First-principles data

orthorhombic TiHfPbMgO6 (space group Amm2, no. 38), under 6 GPa pressure / r²SCAN / m_e*: 0.95 m0
rhombohedral ZnCdLi2P2 (space group R3m, no. 160), [1-100] axis strained by -4.5%, remaining dimensions unchanged / PBE / m_e*: 0.12 m0
24R-SiC (space group R3m), at 4 GPa / GFN1-xTB (tight binding) / m_e*: 0.60 m0 [experimental value: SiC (phase not stated) at ambient pressure: electron mass 0.6 m_e]
MoSeTe (space group Pm) / rev-vdW-DF2 (remark: doubtful) / m_e*: 0.58 m0
orthorhombic B2NP (space group Amm2, no. 38), under 3 GPa pressure / rVV10 / m_e*: 0.42 m0
triclinic MnCuO2 (space group P-1, no. 2), under 4.5 GPa pressure / PBE / m_e*: 0.86 m0
tetragonal Zr2HfSr3O9 (space group P4/mmm, no. 123) / PBEsol / m_e*: 0.49 m0
aluminium monoselenide (AlSe), free-standing 2D crystal / PBEsol+D3(BJ) / m_e*: 0.33 m0
SnSSe (space group Cm) / PBE+D3(BJ) / m_e*: 0.32 m0
orthorhombic AlGa5P3As3 (space group Pmm2, no. 25) / PBEsol (remark: doubtful) / m_e*: 0.16 m0
monoclinic FeRbTe2 (space group C2/c, no. 15), (100) plane strained biaxially by +1.5% / PBE (remark: doubtful) / m_e*: 2.30 m0
orthorhombic scandium orthotantalate (ScTaO4) (space group Cmmm, no. 65) / LDA / m_e*: 0.86 m0
tetragonal aluminium orthovanadate (AlVO4) (space group I-4m2, no. 119), (100) plane strained biaxially by +0.5% / PBEsol (remark: doubtful) / m_e*: 0.43 m0
CdGa2S4 (space group Fd-3m), +1.2% uniaxial strain along [001] / mBJ / m_e*: 0.49 m0 [experimental value: unstrained CdGa2S4 (I-4): electron mass 0.21 m_e (single crystal, along c, 10 K, analysis of measured exciton spectra)]
orthorhombic calcium difluoride (CaF2) (space group Pnma, no. 62), [010] axis strained by -3%, remaining dimensions unchanged / PBEsol / m_e*: 0.75 m0
YLuTa2O8 (space group C2), +2.4% biaxial strain in the (001) plane, other dimensions held / mBJ / m_e*: 1.87 m0
tetragonal Zn2HgMgTe4 (space group P-4m2, no. 115) / PBE+D3(BJ) / m_e*: 0.08 m0
BiSb3Se3Te3, free-standing 2D crystal / r²SCAN / m_e*: 0.13 m0
orthorhombic Al3PAs2 (space group Imm2, no. 44), uniaxial strain ∥ [010]: -1% / LDA (remark: doubtful) / m_e*: 0.34 m0
rock salt rubidium bromide / r²SCAN / m_e*: 0.39 m0
monoclinic GeSiO4 (space group P2_1, no. 4), (001)-plane biaxial strain: +1.5%, cell clamped out of plane / PBEsol / m_e*: 0.58 m0
monoclinic NaO3Cl (space group P2_1/m, no. 11) / rSCAN / m_e*: 2.21 m0
SnCdBr6, free-standing 2D crystal, with the lattice vectors of ZnSnBr6 / PBE (remark: doubtful) / m_e*: 1.30 m0
cubic GaLu4LiS8 (space group F-43m, no. 216) / optB88-vdW (remark: doubtful: the gap is so narrow that the bands may be inverted) / m_e*: 0.21 m0
trigonal AlGaAs2 (space group P3m1, no. 156), with the lattice vectors of GaAlP2 / r²SCAN+D3(BJ) / m_e*: 0.31 m0
cubic TiZrBa2O6 (space group Fm-3m, no. 225), under 10 GPa pressure / PBE / m_e*: 0.60 m0
cubic K3SbTe4 (space group I-43m, no. 217) / PBE / m_e*: 0.43 m0
trigonal Al2InP3 (space group P3m1, no. 156) / PBEsol / m_e*: 0.34 m0
tetragonal strontium gallium tantalate (Sr2GaTaO6) (space group I4/m, no. 87), (001)-plane biaxial strain: +1%, cell clamped out of plane / mBJ / m_e*: 1.72 m0
monoclinic Ge3Si3N8 (space group Pm, no. 6), uniaxial strain ∥ [001]: +1% / PBEsol+D3(BJ) / m_e*: 0.37 m0
tetragonal BST 50/50 (BaSrTi2O6) (space group P4/mmm, no. 123), with the lattice vectors of BaSrHf2O6 / GLLB-SC (remark: doubtful) / m_e*: 0.90 m0
GaSe, sheet / r²SCAN / m_e*: 0.17 m0